When GeSSe in C2 is calculated with PET-OMAD-S (machine-learned potential), the G_VRH is 31.31 GPa, the E_VRH is 78.02 GPa, the νH is 0.246, the polycrystalline longitudinal sound velocity is 4.304 km/s, the isotropic aggregate VS is 2.498 km/s and the elastic-constant Debye temperature TD is 302.7 K. We ran PBE+D3 on Cu2GaAlO4 in P2/m (at 7.5 GPa) (remark: doubtful) and found that its harmonic average of the effective mass of holes over crystal directions is 1.038 m₀. We ran r²SCAN+D4 on cubic perovskite LaAlO₃ (remark: doubtful) and found that its harmonic average of the effective mass of holes over crystal directions is 0.907 m₀. We ran PBE on tetragonal KLaTi₂Se₆ in P4/mmm (lattice parameters set to KLaHf₂Se₆ values) and found that its average DOS within approximately ±0.2 eV of the Fermi level is 0.381 states/eV per atom. When rhombohedral MgScAlO₄ in R3m (pressure: 4 GPa) is calculated with PBEsol (remark: without LO-TO splitting), the highest optical phonon frequency at Γ is 740 cm-1. In experiments on MgScAlO4 (alloy, R-3m) at ambient pressure, the highest zone-centre phonon is 840 cm⁻¹ (polarised Raman scattering). When trigonal InGa₂B₃N₆ in P3m1 (pressure: 1.5 GPa) is calculated with PBE, the a is 2.949 angstrom, the unit-cell edge length c is 14.87 angstrom, the D_calc is 5.497 g/cm^3, the ⟨dNN⟩ is 1.689 angstrom, the distance from indium to the closest atom in its first coordination shell is 2.043 angstrom and the maximum first-shell In–neighbour separation r_max is 2.113 angstrom. When Li2MgSn in Fm-3m is calculated with PBE, the cell volume per atom is 18.6 Å3/atom. We ran PBEsol on hexagonal MnTe in P6₃/mmc (pressure: 2 GPa) (remark: doubtful) and found that its average DOS within approximately ±0.2 eV of the Fermi level is 0.518 states/eV per atom. When orthorhombic HfZr₂AlN₄ in Pmm2 is calculated with MS2, the calculated band-gap energy is 0.00 eV. We ran PBE on Cr2CoTl in Fm-3m and found that its magnetization M is 1.98 μ_B/atom. When rutile FeF2 in P42/mnm (+2% biaxial strain in the (001) plane, other dimensions held) is calculated with MACE-MPA-0 (machine-learned potential), the strain-induced change in total energy is 5.946 meV/atom and the avg. in-plane stress (+ = tension) is 3.389 GPa. When tetragonal PtS ((100) plane strained biaxially by +3%) is calculated with r2SCAN, the cell volume per atom is 19.3 Å3/atom. Experimentally, unstrained PtS (P42/mmc) has a volume of 18.36 Å³/atom (diffraction).